* rhombohedral In4Ga3P2As5 (R3m, No. 160): PET-OMAD-S (machine-learned potential) mean atomic volume 25.1 Å^3/atom
* tetragonal KAu2P2 (I4/mmm, No. 139): r2SCAN+SOC E_form -0.19 eV/atom
* cubic Mo (Im-3m, No. 229), +1.6% equibiaxial strain in (110): PET-OMAD-S (machine-learned potential) strain energy 8.698 meV atom⁻¹, average of the two in-plane principal stresses (tension taken as positive) 5.500 GPa
* trigonal Al4N3P (P3m1, No. 156), with the lattice vectors of Ga4N3P: MS1 density of electronic states g(E) within roughly 0.2 eV on either side of the Fermi level 0.037 states/eV per atom
* Hf4Fe (I4/m), at 6 GPa: LDA+SOC magnetization M 0.00 Bohr magnetons per atom
* rhombohedral ZnInAsSe (R3m, No. 160): DFT-r2SCAN (remark: without LO-TO splitting) highest optical phonon frequency at Γ 234 cm^-1
* cubic ReO3, uniaxial [111] strain of +1%: MS-B86bl density of electronic states g(E) within roughly 0.2 eV on either side of the Fermi level 0.225 states/eV per atom, mean Fermi speed 8.589 10⁵ m/s, strain energy 0.775 meV atom⁻¹, uniaxial stress σ (positive in tension) 1.977 GPa
* MoPt2-type VPt2, -2.25% equibiaxial strain in (010): r2SCAN+SOC mean atomic volume 14.1 Å^3/atom [experimental value: unstrained VPt2 (Immm): volume 14.39 Å³/atom (diffraction)]
* tetragonal Sr4ZnAu (P4/mmm, No. 123): DFT-PBEsol lowest zone-center optical phonon frequency (negative if imaginary) 28.34 cm^-1
* SnPAsO6 (P312): SOGGA Debye temperature derived from elastic moduli 516.9 K
* NiAs-type BaO: r2SCAN+D3(BJ) orientationally averaged electronic relative permittivity εr,∞ 4.199, directionally averaged long-wavelength refractive index 2.049, optical anisotropy Δn (ne − no) 0.046 [experimental value: BaO (Fm-3m): electronic permittivity 4 (square of refractive index), refractive index 1.9 (300 K, over 400-700 nm)]
* monoclinic LaSeO3H (P2_1/m, No. 11): DFT-PBEsol hole eff. mass (directional harmonic avg.) 0.898 mₑ